NaPbTlBr₆ (P312) by PBEsol -> average volume per atom 33.5 Å^3/atom
CrAu4 (C2/m) by PBEsol -> average volume per atom 16.5 Å^3/atom
cubic InN, +0.8% (001) biaxial strain by GFN1-xTB (tight binding) -> average volume per atom 17.5 Å^3/atom; vs experiment: unstrained InN (P63mc): volume = 15.39 Å³/atom (diffraction)
Zr₂SSe₂Te (P3m1) by r2SCAN+rVV10 -> average volume per atom 26.2 Å^3/atom
Ba₄Sb₂O (I4mm) by LC-ωPBE -> average volume per atom 36.0 Å^3/atom; vs experiment: Ba4Sb2O (I4/mmm): volume = 33.55 Å³/atom (diffraction)
Cs5ClI4 (Immm) by PBEsol -> average volume per atom 52.6 Å^3/atom
Ta2NbWS6 (R3) by PBEsol -> average volume per atom 17.1 Å^3/atom
MgY₂ScN (P4/mmm) by r2SCAN -> average volume per atom 21.6 Å^3/atom
SbP3O4F4 (P1) by vdW-DF3-opt1 -> average volume per atom 15.5 Å^3/atom
Sr2LaTaO6 (C2/m) by AM05 -> average volume per atom 15.1 Å^3/atom
CsRbTe (P4/nmm), -1.5% (001) biaxial strain by r2SCAN -> average volume per atom 55.0 Å^3/atom
In₃AlAs₂P₂ (Pmm2) by r2SCAN+SOC -> average volume per atom 25.6 Å^3/atom
LiTiPdGa (F-43m) by WC -> average volume per atom 14.0 Å^3/atom
Ba₂AlNbO₆ (Fm-3m) by SevenNet-0 (machine-learned potential) -> average volume per atom 13.2 Å^3/atom
Ti₃GaC (Cmcm), uniaxial [001] strain of -0.8% by r2SCAN -> average volume per atom 14.0 Å^3/atom
MoPt₂Ni (P4/mmm) by HSE06 -> average volume per atom 14.2 Å^3/atom
AuAlSe₂ (C2/c) by rMS-RPBEl -> average volume per atom 22.6 Å^3/atom
Ag₄Zn₂Si₂Se₃S₅ (P1) by r2SCAN -> average volume per atom 22.1 Å^3/atom
TaRuNiAl (F-43m) by r2SCAN -> average volume per atom 14.0 Å^3/atom
Hf₃VC₄ (Pm-3m) by r2SCAN -> average volume per atom 11.7 Å^3/atom
RhCdIn (Imma) by BEEF-vdW -> average volume per atom 22.2 Å^3/atom
InGaO₂ (P3m1) by r2SCAN+D3(BJ) -> average volume per atom 14.6 Å^3/atom
Sr₄MgTe₅ (I4/mmm) by r2SCAN+rVV10 -> average volume per atom 35.1 Å^3/atom
C15 TaV2 (Fd-3m), -2% uniaxial strain along [110] by HSE06 -> average volume per atom 14.7 Å^3/atom; vs experiment: unstrained TaV2 (Fd-3m): volume = 15.29 Å³/atom (diffraction)